dibarium ferrite [No. 139]
functional: r2SCAN+U
ρ: 5.89 g cm⁻³

Cs4Bi2MnCl12 [R-3m]
functional: r2SCAN+rVV10
net magnetic moment μ: 0.00 μ_B/atom

rubidium iron molybdate [No. 147]
functional: r2SCAN+U
maximum on-site magnetic moment: 4.05 μ_B
magnetization: 0.00 T
energy of the lowest non-ferromagnetic order relative to the ferromagnetic state: -1.8 meV per magnetic atom
experiment: ordered moment = 3.9 μB (for Fe)

M-type lutetium orthotantalate
functional: r2SCAN
high-frequency dielectric constant: 4.40
frequency of the lowest-lying optic mode at the zone centre: 103 cm-1
highest zone-centre vibrational frequency including the LO shift: 827 cm-1
experiment: LuTaO4 (M'-type fergusonite, P2/a, P2/c): electronic permittivity = 4.18 (ceramic, 300 K, infrared reflectivity fit)

GdPdAs [No. 160]
functional: r2SCAN
remark: the magnetic order is undecided
maximum on-site magnetic moment: 7.04 μ_B
magnetization: 0.00 T
magnitude of the spin polarization at the Fermi level: 0.0 %
energy of the lowest non-ferromagnetic order relative to the ferromagnetic state: -2 meV per magnetic atom

SbSF [No. 36]
functional: r2SCAN
formation enthalpy: -1.22 eV per atom

CsPaS3 [Pm-3m]
functional: r2SCAN+rVV10
V/N: 29.2 A^3/atom

ZrRu₂Zn [No. 225]
functional: r2SCAN
V/N: 15.3 A^3/atom

LiCuF₄ [No. 109]
functional: r2SCAN
ρ: 4.02 g cm⁻³
decomposition energy (negative if stable): 6 meV per atom
cohesive energy: 3.68 eV per atom

Mn₈Al₉Si₇ [No. 99]
functional: r2SCAN
ρ: 5.04 g cm⁻³
decomposition energy (negative if stable): 20 meV per atom
cohesive energy: 4.08 eV per atom
DOS(E_F): 0.08 per eV per atom

TlCrS₂ [No. 166]
functional: r2SCANh
formation enthalpy: -0.88 eV per atom

potassium arsenate monobasic [No. 108]
functional: r2SCAN+rVV10
formation enthalpy: -1.46 eV per atom
experiment: KH2AsO4 (I-42d): formation enthalpy = -271.2 kcal/mol (298 K)

Li₂Cu₂HfSe₄ [No. 111]
functional: PBE
V/N: 23.3 A^3/atom

NaTl₃ [No. 221]
functional: PBEsol
calculated band gap E_g: 0.00 eV

NaNiFeF₇ [No. 15]
functional: r2SCAN+U
ρ: 3.34 g cm⁻³
decomposition energy (negative if stable): 42 meV per atom

Rb2O [R-3m]
functional: vdW-DF3-opt2
calculated minimum direct band gap: 1.04 eV